crystal, symmetry, system, method, remark, result, observed
L12 HfAl3, Pm-3m, -, LDA, -, cell volume per atom 16 Å³ per atom, -
zinc-blende CdS, F-43m, -, MACE-MPA-0 (machine-learned potential), -, cell volume per atom 26 Å³ per atom, volume 24.81 Å³/atom (diffraction)
LaSnPb2, P4/mmm, -, PBEsol, -, crystal density 9.869 g cm⁻³; nearest-neighbor distance averaged over all atoms 3.414 Å; a-axis length 4.829 Å; c-axis lattice parameter 4.850 Å; mean bond length at the Pb site for 12-fold coordination 3.419 Å; mean bond length at the Sn site for 12-fold coordination 3.419 Å, -
3C-SiC, F-43m, +4.5% biaxial strain in the (110) plane, RPBE, -, calculated electronic band gap 1.1 eV, "unstrained SiC (3C, F-43m): band gap 2.4 eV (300 K)"
MgZn2S2Te, P3m1, -, PBEsol, without LO-TO splitting, highest phonon wavenumber at q = 0 (without LO–TO splitting) 340 1/cm, -
perovskite KTaO3, -, "+2% biaxial strain in the (001) plane, other dimensions held", PBE, -, calculated smallest valence-to-conduction band gap at the same k-point 2.739 eV, "unstrained KTaO3 (Pm-3m): smallest direct gap 4.35 eV (single crystal, spectroscopic ellipsometry)"
MgZnO2, P-6m2, -2% biaxial strain in the (0001) plane, PBE, -, calculated smallest valence-to-conduction band gap at the same k-point 2.061 eV, "MgZnO2 (alloy, P63mc): band gap 4.5 eV (film)"
Mo, -, at 5 GPa, spline MEAM (force field), -, cell volume per atom 16 Å³ per atom, Mo (Im-3m) at ambient pressure: volume 15.59 Å³/atom (diffraction)
C, Fd-3m, +2% biaxial strain in the (001) plane, GFN1-xTB (tight binding), -, electron effective mass m* 0.39 m_0, "unstrained C (diamond, Fd-3m): electron mass 0.386 m_e (single crystal, conductivity, time-resolved cyclotron resonance)"
HgCdS2, P3m1, -, Stillinger-Weber (force field), -, shear modulus (VRH average) 32.37 GPa; isotropic Young's modulus in the Voigt–Reuss–Hill (VRH) scheme 83.23 GPa; elastic stiffness constant C11 110.1 GPa; elastic stiffness constant C12 43.64 GPa; elastic stiffness constant C13 39.90 GPa; elastic stiffness constant C33 115.4 GPa, -
hexagonal NiSb, -, at 5 GPa, WC, -, cell volume per atom 16 Å³ per atom, NiSb (P63/mmc) at ambient pressure: volume 17.28 Å³/atom (diffraction)
fcc Zr, -, -, optB86b-vdW, -, DOS near EF (about ±0.2 eV) 1.462 states/eV per atom; average Fermi velocity 4.977 10⁵ m/s; direction-averaged Drude plasma frequency 6.786 eV; orientationally averaged ρλ figure of merit 5.736 10⁻¹⁶ Ω m², -